DFT results

Compound; Symmetry; System; Method; Result; measured
L10 PtFe; -; uniaxial strain ε = +1% along [100]; r²SCAN; lowest optical phonon at the zone centre (negative if imaginary) 160.9 cm⁻¹; -
HfSSe; #156; +2% (0001) biaxial strain, out-of-plane dimension fixed; r2SCAN+D3(BJ); lowest optical phonon at the zone centre (negative if imaginary) 13.34 cm⁻¹; -
Fr4ClBr3; Pm-3m; -; vdW-DF2; lowest optical phonon at the zone centre (negative if imaginary) 18.13 cm⁻¹; -
CuLaN; #129; -; HISS; lowest optical phonon at the zone centre (negative if imaginary) 25.31 cm⁻¹; -
TiC; #187; -; DFT-LDA; lowest optical phonon at the zone centre (negative if imaginary) 253.6 cm⁻¹; -
HgLaMg2P3; #194; -; BEEF-vdW; lowest optical phonon at the zone centre (negative if imaginary) -50.94 cm⁻¹; -
TaHfC2; #59; -; PET-OMAD-S (machine-learned potential); lowest optical phonon at the zone centre (negative if imaginary) 116.3 cm⁻¹; -
Ga4As3Sb; #156; -; GFN1-xTB (tight binding); lowest optical phonon at the zone centre (negative if imaginary) 27.34 cm⁻¹; -
Sn2NiInPd; #156; at the lattice parameters of PdAuNiSn2; SevenNet-0 (machine-learned potential); lowest optical phonon at the zone centre (negative if imaginary) 58.16 cm⁻¹; -
ZnCd2CaSe4; #160; -; GGA-PBEsol; lowest optical phonon at the zone centre (negative if imaginary) 14.91 cm⁻¹; -
TaVO5; #15; -; GGA-PBEsol; lowest optical phonon at the zone centre (negative if imaginary) 37.03 cm⁻¹; -
Ge4RuP4; #1; biaxial ε∥ = +1.5%, (001) plane; r²SCAN; lowest optical phonon at the zone centre (negative if imaginary) 137.8 cm⁻¹; -
8H-ZnS; -; biaxial ε∥ = -1.2%, (10-10) plane; GGA-PBEsol; lowest optical phonon at the zone centre (negative if imaginary) 32.46 cm⁻¹; -
ZnHgCd2Se4; #8; biaxial ε∥ = -1.6%, (001) plane; HSE; lowest optical phonon at the zone centre (negative if imaginary) 26.87 cm⁻¹; -
ZnFe2MnN; #123; +2% (110) biaxial strain, out-of-plane dimension fixed; PET-OMat-S (machine-learned potential); lowest optical phonon at the zone centre (negative if imaginary) 160.9 cm⁻¹; -
La2TeH4; R-3m; -; MACE-MPA-0 (machine-learned potential); lowest optical phonon at the zone centre (negative if imaginary) 68.56 cm⁻¹; -
Mo2V3; #166; uniaxial strain ε = -2.25% along [0001]; PET-OMat-S (machine-learned potential); lowest optical phonon at the zone centre (negative if imaginary) 199.1 cm⁻¹; -
SrZnSeO5; C2/c; -; HISS; lowest optical phonon at the zone centre (negative if imaginary) 42.58 cm⁻¹; -
Cd3MgOTe3; #6; -; GGA-PBEsol; lowest optical phonon at the zone centre (negative if imaginary) -40.25 cm⁻¹; -
Ta2BaO6; #123; -; r²SCAN; "lowest optical phonon at the zone centre (negative if imaginary) 41.18 cm⁻¹; mean electronic relative permittivity 4.912; mean lattice thermal conductivity at 300 K 6.296 W/(m K); lattice thermal conductivity across the c axis at 300 K 7.854 W/(m K); mean lattice thermal conductivity at 300 K with a single isotope of each element 6.304 W/(m K); long-wavelength refractive index (mean over directions) 2.216"; -
wolframite-type WMgO4; #13; sheared by +2.25% between the [100] and [010] axes; GGA-PBEsol; "lowest optical phonon at the zone centre (negative if imaginary) 97.61 cm⁻¹; mean electronic relative permittivity 4.411; long-wavelength refractive index (mean over directions) 2.100"; unstrained WMgO4 (P2/c): refractive index = 2.0478 (at 633 nm, middle principal value, prism coupler)
PtAsS; #31; -; SevenNet-l3i5 (machine-learned potential); lowest optical phonon at the zone centre (negative if imaginary) 65.30 cm⁻¹; -
SrLa2S2F4; I4/mmm; -; GGA-PBEsol; "lowest optical phonon at the zone centre (negative if imaginary) 72.32 cm⁻¹; mean electronic relative permittivity 4.592; long-wavelength refractive index (mean over directions) 2.143"; -
TiMnIrSn; F-43m; -; MACE-MPA-0 (machine-learned potential); lowest optical phonon at the zone centre (negative if imaginary) 148.8 cm⁻¹; -
rock-salt YN; Fm-3m; +3.6% shear strain between [001] and [110]; r²SCAN; lowest optical phonon at the zone centre (negative if imaginary) 190.0 cm⁻¹; -
Pd4Si; Cmmm; -; vdW-DF; lowest optical phonon at the zone centre (negative if imaginary) 78.62 cm⁻¹; -
Cu3Sr2O5; #65; -; r²SCAN; lowest optical phonon at the zone centre (negative if imaginary) 63.39 cm⁻¹; -
Ga2Al3P5; I-4m2; at 3 GPa; GFN1-xTB (tight binding); lowest optical phonon at the zone centre (negative if imaginary) 78.57 cm⁻¹; -
AlB2; #191; uniaxial strain ε = +0.5% along [0001]; DFT-LDA; lowest optical phonon at the zone centre (negative if imaginary) 297.7 cm⁻¹; -
Ba2IrZnN; P4/mmm; -; DFT-LDA; lowest optical phonon at the zone centre (negative if imaginary) 29.36 cm⁻¹; -
Ag3BaGe; #107; at the lattice parameters of BaAg3Pb; PET-OMAD-S (machine-learned potential); lowest optical phonon at the zone centre (negative if imaginary) 35.26 cm⁻¹; -
Ti3Zr3Ge2Si; #189; -; GGA-PBEsol; "lowest optical phonon at the zone centre (negative if imaginary) 142.8 cm⁻¹; resistivity from phonons at 300 K (in the basal plane) 79.38 μΩ cm; resistivity from phonons at 300 K (along c) 22.12 μΩ cm; electron-phonon coupling constant λ 0.246; electrons' mean free path at 300 K 5.913 nm"; -